| formula | space group | case | functional | remark | result | experimental value |
|---|---|---|---|---|---|---|
| La3YO6 | P3m1 | - | HSE06@PBE | - | calculated smallest direct gap 5.929 eV | - |
| HgZnO₂ | P3m1, trigonal | - | SevenNet-l3i5 (machine-learned potential) | - | elastic constant C44 17.39 GPa; Poisson's ratio (Hill average) 0.393; longitudinal speed of sound in a polycrystal 3.937 km/s; transverse speed of sound in a polycrystal 1.655 km/s; elastic Debye temperature 224.9 K | - |
| Ba₃RuMn₂O₉ | R3m, rhombohedral | - | DFT-PBEsol | - | volume 12.9 Å³/atom | - |
| BaHfZn₂ | P4/mmm, tetragonal | +1% [110] uniaxial strain | DFT-PBEsol | - | lowest optical phonon at the zone centre (negative if imaginary) 64.29 cm⁻¹ | - |
| Ag₅PS₄Cl₂ | Amm2, orthorhombic | +1% [001] uniaxial strain | DFT (r2SCAN) | - | electron effective mass 0.26 m_e | - |
| rock salt CsBr | - | -4.5% (001) biaxial strain | GW (G0W0@LDA) | - | calculated band gap 6.61 eV | unstrained CsBr (Pm-3m): band gap = 7.3 eV |
| Cd5STe4 | R3m | - | DFT (LDA) | doubtful: the gap is so narrow that the bands may be crossed or inverted | calculated smallest direct gap 0.115 eV | - |
| Pb₂HfTiO₆ | R3m, rhombohedral | - | LAK | - | electron effective mass 1.45 m_e | - |
| GaSb | - | +2% [110] uniaxial strain | DFT (LDA) | - | volume 27.8 Å³/atom | - |
| Ba₂NbSnO₆ | P4/mmm, tetragonal | - | LAK | doubtful | density of states within about 0.2 eV of the Fermi level 0.191 states/eV per atom | - |
| ZrPtS₄ | P2/m, monoclinic | +2.4% [010] uniaxial strain | MACE-MPA-0+D3(BJ) (machine-learned potential) | - | energy relative to the unstrained cell 5.050 meV/atom; uniaxial stress, positive in tension 3.357 GPa | - |
| Fe₃Co₇ | Amm2, orthorhombic | +2% (001) biaxial strain | DFT-PBEsol | - | volume 10.8 Å³/atom | - |
| W3MoO8 | Imm2 | - | rev-vdW-DF2 | - | hole mass (harmonic mean over directions) 0.477 m_e | - |
| CdI2-type TiTe₂ | - | uniaxial ε_[11̄00] = +2.4%, ε⊥ = 0 | PBE+D3(BJ) | - | density of states within about 0.2 eV of the Fermi level 0.476 states/eV per atom; mean Fermi velocity 4.339 10⁵ m/s; energy relative to the unstrained cell 3.799 meV/atom; uniaxial stress, positive in tension 2.057 GPa | - |
| Co3NiPt4 | Im-3m | - | PET-OMat-S (machine-learned potential) | - | formation energy 0.05 eV/atom | - |
| L12-ordered Fe₃Pt | - | - | MACE-MPA-0 (machine-learned potential) | - | volume 13.1 Å³/atom | volume = 14.49 Å³/atom (diffraction) |
| TiBr₂ | - | sheet, uniaxially strained by +1.2% along a shortest lattice vector | DFT-PBEsol | doubtful: the gap is so narrow that the bands may be inverted | electron effective mass 0.95 m_e | - |
| ScInN₂ | P3̄m1, trigonal | uniaxial ε_[0001] = +2.4%, ε⊥ = 0 | DFT-PBEsol | - | calculated smallest direct gap 0.900 eV | - |
| AgAu2VO4 | C2/c | - | PBE+U | - | volume 17.1 Å³/atom | - |
| ZrSnHf₂Si₄O₁₆ | Immm, orthorhombic | (001)-plane biaxial strain: -3.6%, cell clamped out of plane | DFT-PBE | - | hole mass (harmonic mean over directions) 1.543 m_e; energy relative to the unstrained cell 48.66 meV/atom; mean in-plane stress, positive in tension -22.82 GPa | - |
| AuInSn₂ | P3̄m1, trigonal | - | DFT-PBEsol | - | volume 25.5 Å³/atom | - |
| Sr₃CaSe₄ | Cmmm, orthorhombic | (001)-plane biaxial strain: -2.4%, cell clamped out of plane | PET-OMAD-S+D3(BJ) (machine-learned potential) | - | energy relative to the unstrained cell 12.49 meV/atom; mean in-plane stress, positive in tension -3.226 GPa | - |
| Zr5C2O3 | R-3m | - | MACE-MPA-0 (machine-learned potential) | - | elastic constant C44 79.48 GPa; Poisson's ratio (Hill average) 0.331; longitudinal speed of sound in a polycrystal 7.007 km/s; transverse speed of sound in a polycrystal 3.525 km/s; elastic Debye temperature 504.0 K | - |
| SnGe₂ | C2/m, monoclinic | +2% (001) biaxial strain | MACE-MPA-0 (machine-learned potential) | - | volume 27.6 Å³/atom | - |
| GaAlO₃ | R3c, rhombohedral | - | DFT (r2SCAN) | - | density 5.301 g/cm³; mean distance to the nearest neighbour 1.880 Å; lattice constant a 4.879 Å; lattice constant c 13.19 Å; mean distance from the Ga site to its 6 nearest neighbours 2.000 Å | - |
| FeAl | Pm3̄m, cubic | -1.2% (001) biaxial strain | DFT-PBEsol | - | volume 11.4 Å³/atom | unstrained FeAl (Pm-3m): volume = 12.32 Å³/atom (diffraction) |
| SiC | Pmma | on the lattice of GeC | rev-vdW-DF2 | - | density of states within about 0.2 eV of the Fermi level 0.133 states/eV per atom | - |
| TaSnSe₄ | - | sheet | DFT-PBE | - | mean distance to the nearest neighbour 2.634 Å; height between the outermost atoms 3.132 Å; lattice constant a 3.680 Å; lattice constant b 6.817 Å; mean distance from the Ta site to its 6 nearest neighbours 2.616 Å | - |
| In2Ga3AlN6 | P3m1 | +0.8% biaxial strain in the (11-20) plane | PET-MAD-S 1.6 (machine-learned potential) | - | energy relative to the unstrained cell 1.674 meV/atom; mean in-plane stress, positive in tension 2.670 GPa | - |
| SnSi₉ | I4̄, tetragonal | - | DFT (LDA) | doubtful | electron effective mass 0.25 m_e | - |
| GaAlP₂ | P3m1, trigonal | - | DFT-PBEsol | - | bulk modulus 86 GPa | - |
| Ga₂SeS | P3m1, trigonal | at a pressure of 4.5 GPa | r2SCAN+rVV10 | - | volume 20.8 Å³/atom | - |